First-principles data

PBE predicts that K2CuGa3Se6 in C2/c has a cell length a of 11.197 Å, a b-axis length of 11.228 Å, a lattice parameter c of 21.125 Å and a β angle of 97.69 °. MS2 predicts that monticellite (MgCaSiO₄) in #62 has a cell length a of 11.104 Å, a b-axis length of 6.360 Å and a lattice parameter c of 4.808 Å. Experimentally, MgCaSiO4 (Pnma) has a = 11.105, b = 6.381, c = 4.821 Å (diffraction, on the paper's own axes). PBEsol gives ErSi in #63 a cell length a of 4.180 Å and a b-axis length of 10.328 Å. As measured, it has a = 4.19, b = 10.35, c = 3.78 Å (diffraction, on the paper's own axes). RPBE gives FeB-type PtY a cell length a of 7.152 Å, a b-axis length of 4.552 Å and a lattice parameter c of 5.633 Å. PBEsol gives Rb₃Sb₂Br₉ in #164 a cell length a of 7.759 Å and a lattice parameter c of 9.589 Å. Experiment gives it a = 7.939, c = 9.718 Å (diffraction). PBEsol gives PbAg₇P₃S₁₂ in #14 a cell length a of 10.679 Å, a b-axis length of 9.756 Å, a lattice parameter c of 20.991 Å and a β angle of 119.05 °. r2SCANh predicts that Ta₂Ca₂O₇ in #5 has a cell length a of 12.697 Å, a b-axis length of 7.367 Å, a lattice parameter c of 42.424 Å and a β angle of 95.71 °. vdW-DF2 gives In₂Zn₂S₅ in #160 a cell length a of 4.019 Å and a lattice parameter c of 47.543 Å. Experimentally, it has a = 3.85, c = 46.27 Å (IIIa, 300 K). HSE06 predicts that beryllonite (BeNaPO₄) has a cell length a of 8.148 Å, a b-axis length of 7.827 Å, a lattice parameter c of 16.374 Å and a β angle of 119.76 °. r2SCAN+rVV10 predicts that Cr2N in P-31m has a cell length a of 4.833 Å and a lattice parameter c of 4.521 Å. Experiment gives it a = 4.811, c = 4.477 Å (diffraction). HSE06 gives chalcopyrite SnZnAs₂ a cell length a of 5.886 Å and a lattice parameter c of 11.783 Å. When it is measured, a = 5.851, c = 11.702 Å (diffraction). r2SCAN+rVV10 predicts that hauerite (MnS₂) in #205 has a cell length a of 6.024 Å. Measurements on MnS2 (Pa-3) find a = 6.101 Å (hauerite). vdW-DF3-opt2 gives FeSi₂ in #64 a cell length a of 9.851 Å, a b-axis length of 7.742 Å and a lattice parameter c of 7.790 Å. As measured, it has a = 9.877, b = 7.8, c = 7.832 Å (300 K, neutron powder diffraction, on the paper's own axes). SCAN predicts that Dy2O3 in Ia-3 has a cell length a of 10.552 Å. As measured, it has a = 10.66 Å (cubic). PBE predicts that AlBr₃ in #14 (remark: it relaxed far from the starting structure) has a cell length a of 7.775 Å, a b-axis length of 10.193 Å, a lattice parameter c of 9.636 Å and a β angle of 96.54 °. HSE06+D3 predicts that carlinite (Tl₂S) has a cell length a of 12.014 Å and a lattice parameter c of 17.924 Å. When Tl2S (R3) is measured, a = 12.12, c = 18.175 Å (carlinite). r2SCANh predicts that baghdadite (ZrCa₃Si₂O₉) has a cell length a of 7.362 Å, a b-axis length of 10.162 Å, a lattice parameter c of 10.412 Å and a β angle of 91.10 °. SCAN predicts that rock-salt BaS has a cell length a of 6.416 Å. In the lab, BaS (Fm-3m) shows a = 6.37 Å (face-centered cubic). r2SCAN predicts that CeCo3B2 in P6/mmm has a cell length a of 5.124 Å and a lattice parameter c of 2.897 Å. As measured, CeCo3B2 (P6/mmm) has a = 5.057 Å (298 K). LDA predicts that ZrSe₃ in #11 has a cell length a of 5.274 Å, a b-axis length of 3.683 Å, a lattice parameter c of 9.257 Å and a β angle of 96.96 °. Measurements on it find a = 5.411, b = 3.749, c = 9.44 Å (on the paper's own axes). r2SCAN predicts that wittichenite (Cu₃BiS₃) has a cell length a of 6.813 Å, a b-axis length of 7.622 Å and a lattice parameter c of 10.352 Å. In the lab, it shows a = 6.716, b = 7.723, c = 10.395 Å (diffraction, on the paper's own axes). revPBE gives MoCdTeO₆ in #113 (remark: it relaxed far from the starting structure) a cell length a of 5.384 Å and a lattice parameter c of 10.956 Å. When it is measured, a = 5.284 Å (tetragonal). HSEsol predicts that pyrite-type ZnS₂ has a cell length a of 5.892 Å. Measurements on it find a = 5.954 Å (pyrite, synthesized under high pressure). r2SCAN predicts that Li2WO4 in R-3 has a cell length a of 14.357 Å and a lattice parameter c of 9.558 Å. In experiments on Li2WO4 (R-3), a = 14.376, c = 9.616 Å (powder X-ray diffraction).